| Formula | Symmetry | Case | Theory | Remark | Result | experiment |
|---|---|---|---|---|---|---|
| Ba6GeO8 | Fm-3m | - | rigid-ion Morse (force field) | without LO-TO splitting | highest optical phonon frequency at Γ 608 cm⁻¹ | - |
| AuHg2BSe4 | I-4 | - | DFT (PBEsol) | - | ΔEf -0.07 eV atom⁻¹ | - |
| Ga2B3As3Sb2 | Imm2 | - | HSE06 hybrid DFT | - | electronic density of states near the Fermi level (within about 0.2 eV) 0.024 states/eV per atom | - |
| CaAg2In | Fm-3m | at 3 gigapascals | DFT-LDA | - | V/N 19.2 Å3/atom | - |
| Cd3ZnO4 | P-43m | (110) in-plane biaxial strain of +0.5% | DFT (PBEsol) | - | calculated energy gap 0.00 eV | unstrained Cd3ZnO4 (alloy, Fm-3m): optical gap = 2.8 eV |
| BaMgAu2 | R-3m | - | HSE06 hybrid DFT | - | electronic density of states near the Fermi level (within about 0.2 eV) 0.429 states/eV per atom; average vF 7.144 10⁵ m/s | - |
| VNiIrPt | Pmmm | - | DFT (PBEsol) | without LO-TO splitting | highest optical phonon frequency at Γ 238 cm⁻¹ | - |
| PrSF | P4/nmm | - | r2SCAN meta-GGA | - | total magnetic moment per atom 0.67 μ_B/atom | - |
| hexagonal La2O3 | P-3m1 | +0.75% uniaxial strain along [1-100] | r2SCAN meta-GGA | - | ε(0) 26.3 | unstrained La2O3 (P-3m1): static permittivity = 30 (approximate) |
| HgZnSi2P4 | I-4 | - | PET-MAD-S 1.6+D3(BJ) (machine-learned potential) | - | ΔEf -0.26 eV atom⁻¹ | - |
| PdTe5 | P2/m | - | HSE06 hybrid DFT | - | ΔEf -0.16 eV atom⁻¹ | - |
| Cr3Si | Pm-3n | (110) in-plane biaxial strain of -3.6% | HSE06 hybrid DFT | - | calculated energy gap 0.00 eV | unstrained Cr3Si (A15, Pm-3n): band gap = 0 eV (metallic, no gap) |